Computed values

ScNi4Al3 (R-3m), (01-18)-oriented surface, no spin
functional: r2SCAN
surface energy: 1.59 J/m2

Zn2InO4 (P-1)
functional: r²SCAN+rVV10
formation energy: -1.56 eV/atom

Sr3MoTe5 (I4/mcm)
functional: r2SCAN
remark: the magnetic order is undecided
largest atomic moment: 1.34 μB
magnetisation: 0.00 T
size of the spin polarisation at Fermi level: 0.00 %
lead of parallel spins over the best other order: -3 meV per magnetic atom

CoV2N3 (Amm2)
functional: PBEsol
largest atomic moment: 1.18 μB
magnetisation: 0.30 T
size of the spin polarisation at Fermi level: 28 %
lead of parallel spins over the best other order: 12 meV per magnetic atom

LiV6OF23 (Cm)
functional: r²SCAN+U+rVV10
volume: 11.3 Å³/atom

Mg2ZrCr (P4/nmm)
functional: r2SCAN
largest atomic moment: 2.80 μB
magnetisation: 0.00 T
size of the spin polarisation at Fermi level: 0.00 %

K2TbNb5O15 (P4/mbm), (001)-oriented surface
functional: r2SCAN
remark: perhaps lowered by a distortion
surface energy: 0.97 J/m2

Co2MnSi (Imm2), (010)-oriented surface
functional: r2SCAN
work function: 4.53 eV

ordered Co2Ge0.5Si0.5 (Pbam)
functional: PBEsol
volume: 10.7 Å³/atom

Tm2S3 (Immm)
functional: r2SCAN
remark: 4f moments left out
net magnetic moment: 0.00 μB/atom

CdI2-type germanium disulfide, no spin
functional: r²SCAN+rVV10
formation energy: -0.29 eV/atom
expt.: GeS2 (P21/c): formation enthalpy -125 kJ/mol (at 298 K, by fluorine bomb calorimetry)

CaCo3Cu5 (P3m1)
functional: r2SCAN
density: 7.38 g/cm³
energy above competing phases: 33 meV/atom
states at Fermi level: 0.49 per eV per atom

Cu2SnO5 (P2)
functional: r²SCAN+rVV10
volume: 10.6 Å³/atom

Pb3S (P3)
functional: r²SCAN+rVV10
volume: 28.8 Å³/atom

PrCuO3 (Pnma), no spin
functional: r²SCAN+U
volume: 12.5 Å³/atom

ThFe (I41/amd)
functional: r2SCAN
volume: 22.5 Å³/atom

MnF3 (manganese(III) fluoride) (R-3), (01-15)-oriented surface
functional: r²SCAN+U
remark: perhaps lowered by a distortion
surface energy: 0.63 J/m2

O1-CoO2 (P-3m1)
functional: r²SCAN+U+rVV10
formation energy: -0.81 eV/atom

Cu2GeO4 (P4_2/mcm)
functional: r²SCAN+U
bulk modulus: 108 GPa

TiNb2O4 (P-1)
functional: r²SCAN+U
volume: 12.0 Å³/atom

Ti2ReO6 (P21/c)
functional: r2SCAN
net magnetic moment: 0.00 μB/atom

HfFeGa (P-62m)
functional: r2SCAN
formation energy: -0.35 eV/atom

HfTa2Sn3 (F222)
functional: r2SCAN
density: 11.81 g/cm³
energy above competing phases: -14 meV/atom
cohesive energy: 5.53 eV/atom
states at Fermi level: 0.18 per eV per atom

Cr3NiGe4 (R3)
functional: r2SCAN
net magnetic moment: 0.00 μB/atom

Hg3O2(BF4)I2 (P2_1/c)
functional: r²SCAN+rVV10
largest atomic moment: 0.37 μB
magnetisation: 0.00 T
lead of parallel spins over the best other order: -4 meV per magnetic atom

α-molybdenum disilicide (I4/mmm)
functional: r2SCAN
density: 6.30 g/cm³
cohesive energy: 5.46 eV/atom
states at Fermi level: 0.068 per eV per atom
expt.: density 6.24 g/cm³ (tetragonal, X-ray density)

Bi2O3 (P42/m)
functional: r2SCAN
density: 8.71 g/cm³
energy above competing phases: 162 meV/atom
cohesive energy: 3.74 eV/atom
expt.: Bi2O3 (P21/c): cohesive energy 1735.6 kJ/mol, or 3.5977 eV per atom (298 K, enthalpy of atomisation at 298.15 K); Bi2O3 (bismite, P21/c): density 9.37 g/cm³

Mn3SiO8 (C2/m)
functional: r2SCAN
volume: 8.8 Å³/atom

Sr2MoOS3 (Pnma)
functional: r2SCAN
net magnetic moment: 0.00 μB/atom

AlSi4C4N (P3m1)
functional: HSE06
calculated band gap: 2.43 eV

Mn2Co5Sn (Cmmm)
functional: r2SCAN
formation energy: -0.08 eV/atom

ScTaMn4 (R3m), double counting: fixed, bands: pbesol, kelvin: 600
functional: PBEsol+DMFT at 600 K with a fixed double counting
magnetic ions' share of the states at the poorer edge of the gap by DMFT, taken as 0 if there is no gap or a wide band sets it: 0.00 %